DFT results

Task: estimate the PBEsol result for Fr3HCl2 (space group P-3m1).
Answer: volume 40.1 Å³ per atom

Q: What does HSE06 give for KCaBr3 (space group Cmcm)?
A: The volume is 33.2 Å³ per atom.

Q: What does PBEsol give for AuCuGa2O4 (space group P-6m2)?
A: The volume is 11.4 Å³ per atom.

As measured, unstrained V (Im-3m) has a volume of 13.85 Å³/atom (diffraction).
Task: estimate the MEAM (force field) result for V (space group Im-3m) (-0.75% uniaxial strain along [111]).
Answer: volume 13.9 Å³ per atom

In the lab, Ca3SnO (Pm-3m) shows a volume of 22.59 Å³/atom (diffraction).
Task: estimate the HSE06 result for antiperovskite Ca3SnO.
Answer: volume 22.5 Å³ per atom

Q: What does LDA give for LaMgGa2Al (space group I-4m2)?
A: The volume is 20.3 Å³ per atom.

Experimentally, Cu3SbS4 (I-42m) has a volume of 19.49 Å³/atom (diffraction).
Q: What does optB88-vdW give for Cu3SbS4 (space group P-43m)?
A: The volume is 20.5 Å³ per atom.

Task: estimate the r²SCAN-L result for Fe3Ir (space group Pm-3n).
Answer: volume 12.9 Å³ per atom

In the lab, Pt3Ge2 (Pnma) shows a volume of 15.83 Å³/atom (diffraction).
Q: What does r²SCAN give for Pt3Ge2 (space group P-3m1)?
A: The volume is 17.0 Å³ per atom.

Q: What does r²SCAN+D4 give for LaSeCl (space group Pnma)?
A: The volume is 25.2 Å³ per atom.

Q: What does r²SCAN give for TiPdS2 (space group P-6m2)?
A: The volume is 18.0 Å³ per atom.

Task: estimate the GFN1-xTB (tight binding) result for Ag9Cu (space group P4/mmm).
Answer: volume 18.4 Å³ per atom